DFT results

Sr2Al2O5 (Ima2)
functional: AM05
calculated E<sub>g</sub>: 3.13 eV

Ni<sub>2</sub>Si (010) surface (No. 59), 5.6 Å film
functional: HSEsol
calculated E<sub>g</sub>: 0.00 eV
measured: bulk Ni2Si (Pnma): band gap 0 eV (metallic, no gap)

CaIn<sub>2</sub>Te<sub>4</sub> (No. 97)
functional: HSE06
calculated E<sub>g</sub>: 1.44 eV

BaBi<sub>2</sub>O<sub>6</sub> (010) surface (No. 70), 8.1 Å film
functional: HSEsol
calculated E<sub>g</sub>: 2.86 eV
measured: bulk BaBi2O6 (P-31m): band gap 2.6 eV (powder, 295 K, diffuse reflectance)

Sr<sub>2</sub>GeF<sub>8</sub> (No. 12)
functional: HSE06
calculated E<sub>g</sub>: 7.68 eV

ScIrCoSn (110) surface (No. 216), 8.9 Å film
functional: HSE06
calculated E<sub>g</sub>: 0.00 eV

Y5Cu4Ga (P4/mmm), (110) surface, 9.7 Å film
functional: HSE12s
calculated E<sub>g</sub>: 0.00 eV

TaNbMoMn (No. 99)
functional: r2SCAN
calculated E<sub>g</sub>: 0.00 eV

PbCd<sub>3</sub>Se<sub>2</sub>S<sub>2</sub> (No. 25)
functional: PBEsol
calculated E<sub>g</sub>: 0.95 eV

Nb4W3 (R-3m), (0001) surface, 19.4 Å film
functional: HISS+SOC
calculated E<sub>g</sub>: 0.00 eV

Y<sub>3</sub>AsS<sub>2</sub> (11-20) surface (No. 164), 5.9 Å film
functional: HSE12
calculated E<sub>g</sub>: 0.00 eV

ScPdP (10-10) surface (No. 189), 17.0 Å film
functional: r2SCAN+SOC
calculated E<sub>g</sub>: 0.00 eV

Pd<sub>2</sub>NiSn<sub>4</sub> (10-11) surface (No. 166), 7.2 Å film
functional: PBEsol
calculated E<sub>g</sub>: 0.00 eV

MgTi<sub>2</sub>C (11-20) surface (No. 194), 7.7 Å film
functional: PBEsol
calculated E<sub>g</sub>: 0.00 eV

Na<sub>2</sub>TiTeO<sub>6</sub> (11-20) surface (No. 148), 5.4 Å film
functional: HSE06
calculated E<sub>g</sub>: 4.16 eV

Sb<sub>3</sub>Te<sub>2</sub>Se<sub>2</sub> (001) surface (No. 12), 14.3 Å film
functional: HSE06
calculated E<sub>g</sub>: 0.00 eV